crystal; symmetry; system; theory; remark; result; experimental value
KB3O5; P21/c; -; rev-vdW-DF2; -; calculated smallest direct gap 5.14 eV; -
Cs2MgSn3Se8; #19; -; HSE06, corrected for spin-orbit coupling; it relaxed far from the starting structure; calculated Eg 2.46 eV; band gap = 1.92 eV (orthorhombic)
half-Heusler MnPtSn; -; -; PBE; -; unit cell dimension a 6.216 Å; a = 6.25 Å (cubic half-Heusler, 300 K, powder XRD)
CsBiGeS4; #14; -; HSE06+D3; -; volume per atom 27.1 A^3/atom; volume = 28.72 Å³/atom (153 K, diffraction)
GdMnO3; Pnma; -; PBE+D3; -; "unit cell dimension a 5.659 Å; unit-cell parameter b 7.591 Å; cell length c 5.311 Å"; a = 5.866, b = 7.431, c = 5.318 Å (diffraction, on the paper's own axes)
Ti2AlC MAX phase; P63/mmc; -; AM05; -; "polycrystalline shear modulus G 121 GPa; E (polycrystalline average) 285 GPa; ν (polycrystalline) 0.176; C11 323 GPa; C12 67.2 GPa; C13 64.6 GPa"; shear modulus = 118 GPa (polycrystal, ultrasonic speeds of sound), Young's modulus = 277.6 GPa (300 K, resonant ultrasound spectroscopy), Poisson's ratio = 0.19 (polycrystal, ultrasonic speeds of sound)
PtSe2; P-3m1; -; revPBE; it relaxed far from the starting structure; highest zone-centre mode frequency (LO/TO splitting included) 220 1/cm; -
rock salt CoO; #225; -; RPBE; in its own antiferromagnetic order; magnetic moment 0.00 μ_B/atom; -
SrCd2Sb2; #164; -; RPBE; -; volume per atom 32.8 A^3/atom; volume = 30.04 Å³/atom (diffraction)
chalcopyrite ZnSnP2; -; -; r2SCAN, harmonic; without LO-TO splitting; top zone-centre optical mode 356 1/cm; -
perovskite KZnF3; #221; -; RPBE; -; heat of formation -2.45 eV per atom; -
NaCl-type CsF; -; r²SCAN-relaxed geometry; r2SCAN with independent particles and HSE06's gap; -; high-frequency dielectric constant 2.30; electronic permittivity = 2.17 (low temperature)
C15 YFe2; -; r²SCAN-relaxed geometry; RPA; -; cohesive energy (Ec) 4.28 eV per atom; -
BaAl4Se7; #7; lattice parameters and atomic positions from r2SCAN+rVV10; r2SCANh; -; calculated Eg 3.48 eV; -
rock salt TmAs; #225; -; revPBE; -; volume per atom 24.1 A^3/atom; volume = 23.28 Å³/atom (diffraction)
tetragonal PbWO4; -; -; r2SCAN; -; volume per atom 15.1 A^3/atom; volume = 14.87 Å³/atom (1 K, diffraction)
La2ZrS5; Pnma; -; rVV10; -; volume per atom 22.6 A^3/atom; volume = 21.71 Å³/atom (100 K, diffraction)
Ag6Mo10O33; #2; -; HSE06; it relaxed far from the starting structure; high-frequency dielectric constant 3.91; -
half-Heusler MnNiSb; F-43m; -; AM05; -; magnetic moment 1.33 μ_B/atom; saturation moment per atom = 1.34 μB (C1b)
trirutile CoTa2O6; -; -; revPBE; -; "unit cell dimension a 4.835 Å; cell length c 9.171 Å"; a = 4.736, c = 9.173 Å (powder X-ray diffraction at room temperature)
NaCaB5O6(OH)6·5H2O; #2; -; r2SCAN+D3; -; volume per atom 8.2 A^3/atom; volume = 8.61 Å³/atom (diffraction)
sillenite-type Bi12SiO20; -; -; rVV10; -; K0 62 GPa; bulk modulus = 63 GPa (powder, synchrotron X-ray diffraction under pressure)
L21 Fe2VSn; -; -; PBE0; in its own antiferromagnetic order; magnetic moment 0.00 μ_B/atom; -
thortveitite-type Mn2P2O7; -; -; PBE+U; -; heat of formation -2.49 eV per atom; -
MnSO4; #63; -; r2SCAN+U; -; volume per atom 12.1 A^3/atom; volume = 12.09 Å³/atom (diffraction)
PbHfO3; #55; -; r2SCAN+D3; -; static k value 88.0; static permittivity = 90 (powder)
FeB-type LaSi; -; -; vdW-DF2; -; heat of formation -0.57 eV per atom; formation enthalpy = -130 kJ/mol (298 K)
CuP2; P21/c; -; OFR2; -; calculated Eg 0.87 eV; band gap = 1.51 eV (optical absorption edge at room temperature)
Ca2MgSi2O7; #113; -; r2SCAN+D3; -; K0 100 GPa; bulk modulus = 99 GPa (powder, synchrotron X-ray diffraction below about 1.7 GPa)
γ-CuBr; F-43m; -; vdW-DF2; -; heat of formation -0.37 eV per atom; formation enthalpy = -25 kcal/mol (298 K)
rhombohedral perovskite CsGeI3; -; lattice parameters and atomic positions from r2SCAN+rVV10; DD-r2SCANH with spin-orbit coupling; -; calculated smallest direct gap 1.18 eV; band gap = 1.6 eV
BaHgSe2; #26; -; PBE; -; volume per atom 32.4 A^3/atom; volume = 30.76 Å³/atom (153 K, diffraction)